Compound  Space group  Theory  Remark  Net moment [μB/atom]  expt.
trigonal Y₂IrO₆  P321  r2SCAN  -  0.00  -
rhombohedral tristrontium aluminate (Sr₃Al₂O₆)  R3̄  HSE06  -  0.00  -
monoclinic GaAl₃₅As₁₈P₁₈  Pm  r²SCANh  -  0.00  -
orthorhombic ordered Hf₀.₄Ti₀.₆SnO₃  Pmm2  r2SCAN  -  0.00  -
Sr8Ca15ScSb16  Cm  HSE06  -  0.03  -
tetragonal dichromium boride  -  PBEsol  -  0.00  -
orthorhombic V₃C  C222₁  r2SCAN  -  0.00  -
Ti2MoPd  P4/mmm  r²SCAN+rVV10  -  0.00  -
monoclinic PuNbO₄  C2/c  HSE06  -  0.00  -
KSmTe2  R-3m  HSE06  4f moments left out  0.00  -
2H-CuFeO2  P63/mmc  r²SCAN+U  -  0.00  CuFeO2 (delafossite, rhombohedral, R-3m): saturation moment per atom 1.25 μB (powder, in a saturating field, 8 K, pulsed-field magnetization)
trigonal MgGeTeO₆  P3̄1c  r2SCAN  -  0.00  -
BaZnAsF  P4/nmm  r²SCAN+rVV10  -  0.00  -
RuPt8Ga7Sn8  F-43m  r2SCAN  -  0.04  -
YPd3S4  Pm-3n  r2SCAN  -  0.00  -
wurtzite beryllium telluride  P6₃mc  r²SCAN+rVV10  -  0.00  -